First-principles data

Task: estimate the PBEsol result for SnCdSi2O6 (C2/c).
Answer: mean atomic volume 12.8 Å^3/atom

Task: estimate the PET-OMat-S (machine-learned potential) result for LaPd2 (P6/mmm) (+1% biaxial strain in the (0001) plane).
Answer: mean atomic volume 23.0 Å^3/atom

Q: What does r2SCAN give for ordered In0.5Ga0.5Se (I222) (+1.5% equibiaxial strain in (001))?
A: The mean atomic volume is 26.6 Å^3/atom.

Q: What does PET-MAD-S 1.6 (machine-learned potential) give for ordered Sn0.5Si0.5Ge4C (Cm)?
A: The mean atomic volume is 19.4 Å^3/atom.

Task: estimate the PBE result for lanthanum manganite (LaMnO3) (Pm-3m) (at a pressure of 3 GPa).
Answer: mean atomic volume 11.7 Å^3/atom
When LaMnO3 (Pnma) at ambient pressure is measured, the volume is 12.14 Å³/atom (diffraction).

Task: estimate the SevenNet-l3i5 (machine-learned potential) result for γ-TiCu (P4/nmm).
Answer: mean atomic volume 14.4 Å^3/atom
Experimentally, it has a volume of 14.22 Å³/atom (diffraction).

Q: What does GFN1-xTB (tight binding) give for beta-silicon nitride (+1.2% equibiaxial strain in (0001))?
A: The mean atomic volume is 11.5 Å^3/atom.
Experiment gives unstrained Si3N4 (P63/m) a volume of 10.39 Å³/atom (150 K, diffraction).

Task: estimate the MACE-MPA-0 (machine-learned potential) result for Ba4GaTaO8 (C2/m) (+2.4% uniaxial strain along [100]).
Answer: mean atomic volume 16.5 Å^3/atom

Task: estimate the rigid-ion Morse (force field) result for titanium orthosilicate (TiSiO4) (Fmmm).
Answer: mean atomic volume 20.8 Å^3/atom

Task: estimate the MACE-MPA-0 (machine-learned potential) result for BaPbTi2O6 (Amm2) (+1.6% uniaxial strain along [001]).
Answer: mean atomic volume 13.5 Å^3/atom

Q: What does r²SCAN+D3(BJ)-ATM give for antifluorite Rb2Se (Fm-3m) (+2.4% biaxial strain in the (110) plane)?
A: The mean atomic volume is 43.6 Å^3/atom.
Experimentally, unstrained Rb2Se (Fm-3m) has a volume of 42.97 Å³/atom (diffraction).

Q: What does EAM (force field) give for MgAg (R-3m) (-3% equibiaxial strain in (0001)) (remark: doubtful: it relaxed to a cell whose proportions differ from the given one's by over 8%)?
A: The mean atomic volume is 18.7 Å^3/atom.
Experiment gives unstrained MgAg (Pm-3m) a volume of 18.16 Å³/atom (diffraction).